Computed values

| Crystal | Symmetry | Case | Method | Remark | Result | measured |
|---|---|---|---|---|---|---|
| Y2NBi | P4/nmm | strained +2.25% in shear between [100] and [001] | DFT-PBEsol | - | average DOS within approximately ±0.2 eV of the Fermi level 0.117 states/eV per atom; strain energy Es 0.768 meV/atom; σ_shear 0.479 GPa | - |
| intermetallic ScTa2Ga4 | I4/mmm | - | AM05 | doubtful: it includes the strain energy of another functional's geometry | enthalpy of formation -0.41 eV/atom | - |
| intermetallic Sc2V3Cu | R-3m | - | GAM | - | average DOS within approximately ±0.2 eV of the Fermi level 1.331 states/eV per atom | - |
| RbMgIrCl6 (rubidium magnesium iridium chloride) | P312 | - | PET-MAD-S 1.6 (machine-learned potential) | - | B0 21 GPa | - |
| Ag2Te2O7 | Imma | -1.5% biaxial strain in the (001) plane | DFT-r2SCAN | - | atomic volume 12.7 Å³ per atom | - |
| intermetallic IrTi4Al5 | P4/mmm | - | r2SCAN+rVV10 | - | average DOS within approximately ±0.2 eV of the Fermi level 0.744 states/eV per atom | - |
| intermetallic Fe5Ni6Sn | C2/m | - | r2SCAN+rVV10 | - | net spin moment 1.51 μ_B/atom | - |
| PbHg4S5 (lead mercury sulfide) | P3m1 | - | DFT-r2SCAN | doubtful | enthalpy of formation -0.24 eV/atom | - |
| C4N5S3 | P-1 | under 1 GPa | r2SCAN+D3(BJ) | - | cell length a 4.075 Å; b-axis lattice constant 8.271 Å; unit-cell parameter c 9.740 Å; ρ 2.311 g/cm³; mean nearest-neighbour distance 1.427 Å; d_min(N–first shell) 1.322 Å | C4N5S3 (P-1): a = 4.446, b = 8.407, c = 9.671 Å (single crystal, 293 K, single-crystal X-ray diffraction, on the paper's own axes) |
| HgI (mercury iodide) | I4/mmm | ε_biax = -3% in the (001) plane, all other strains zero | HSE06+D3 | - | theoretical E_gap 2.22 eV | HgI (I4/mmm): band gap = 2.37 eV (at 300 K, by optical absorption, on a single crystal) |
| Y2CS | R-3m | - | optB88-vdW | - | average DOS within approximately ±0.2 eV of the Fermi level 0.063 states/eV per atom | - |
| C4H6O2 | P21/c | at 3 GPa | r2SCAN+D4 | doubtful | CBM effective mass 7.95 mₑ | - |
| Pb2CoPO6 | Fm-3m | - | vdW-DF2 | - | atomic volume 12.2 Å³ per atom | - |
| CrB-type NbB | - | (001) biaxial strain, ε = +2.25% | DFT (LDA) | - | reflectance (589 nm) 51.12 %; real refractive index (589 nm) 3.236; extinction coefficient at 589 nm 2.922; real refractive index (193 nm) 1.867; extinction coefficient at 193 nm 2.370 | - |
| intermetallic NiAgCu6 | Pmm2 | - | DFT (LDA) | - | average DOS within approximately ±0.2 eV of the Fermi level 0.396 states/eV per atom | - |
| ScNbO4 (scandium niobium oxide) | Cmmm | - | SevenNet-l3i5 (machine-learned potential) | - | shear modulus (VRH average) 81.14 GPa; VRH Young's modulus 212.5 GPa; Poisson's ratio (Voigt–Reuss–Hill average) 0.309; polycrystalline longitudinal sound velocity 8.047 km s⁻¹; aggregate shear-wave velocity VS 4.229 km s⁻¹; Debye temperature derived from elastic moduli 609.7 K | - |
| intermetallic Nb3Co2Cu2 | I4/mmm | under 3 GPa | DFT-PBEsol | - | atomic volume 13.6 Å³ per atom | - |
| Y4Sb3Te | Pmm2 | - | PET-OMAD-S (machine-learned potential) | - | frequency of the lowest Γ-point optical mode (negative values denote imaginary frequencies) 54.40 cm^-1 | - |
| Ge3Si3C2 | Pm | +0.5% biaxial strain in the (001) plane | DFT-HSE06 | - | average DOS within approximately ±0.2 eV of the Fermi level 0.069 states/eV per atom | - |
| intermetallic Sr2AgTl | P2_1/m | - | DFT-PBEsol | - | Debye temperature derived from elastic moduli 100.3 K | - |
| Cs2SnF6 (cesium tin fluoride) | Fm-3m | - | PET-MAD-S 1.6 (machine-learned potential) | without LO-TO splitting | top zone-centre optical mode 552 cm^-1 | - |
| C10H2CuF12O4 | P-1 | at 1 GPa | optB86b-vdW | - | largest on-site spin moment 0.564 μB | - |
| CsIrF6 | R-3m | +1.5% uniaxial strain along [0001], other dimensions held | HSEsol | - | net spin moment 0.25 μ_B/atom | - |
| Co5NiSe8 (cobalt nickel selenide) | F-43m | - | DFT-PBEsol | - | enthalpy of formation -0.37 eV/atom | - |
| YbOCl | R-3m | -3% [11-20] uniaxial strain, lateral dimensions fixed | B3LYP | 4f levels left out | theoretical minimum direct band gap 6.990 eV | - |
| PtTl2F6 (platinum thallium fluoride) | P-3m1 | +1.5% [1-100] uniaxial strain | DFT-PBEsol | - | reflectance (589 nm) 13.78 %; real refractive index (589 nm) 2.181; extinction coefficient at 589 nm 0.003; real refractive index (193 nm) 2.687; extinction coefficient at 193 nm 1.097 | - |
| Rb2PdBrCl2I | Amm2 | - | DFT-r2SCAN | - | enthalpy of formation -1.49 eV/atom | - |
| LiGa3As2Se2 | P-4m2 | - | DFT-r2SCAN | - | elastic stiffness c13 34.71 GPa; elastic stiffness c33 72.64 GPa; elastic stiffness c44 29.37 GPa; Poisson's ratio (Voigt–Reuss–Hill average) 0.264; polycrystalline longitudinal sound velocity 4.402 km s⁻¹; aggregate shear-wave velocity VS 2.492 km s⁻¹ | - |
| Al5NAs3Sb | Cm | - | DFT-PBEsol | - | atomic volume 21.9 Å³ per atom | - |
| ordered In0.5Ga0.5Sb | P3m1 | - | DFT-PBEsol | - | atomic volume 31.6 Å³ per atom | - |
| As2OS2 | C2/m | - | HSE06+D3 | - | theoretical minimum direct band gap 2.234 eV | - |
| intermetallic PuPb | Cmmm | - | DFT-PBEsol | - | net spin moment 2.94 μ_B/atom | - |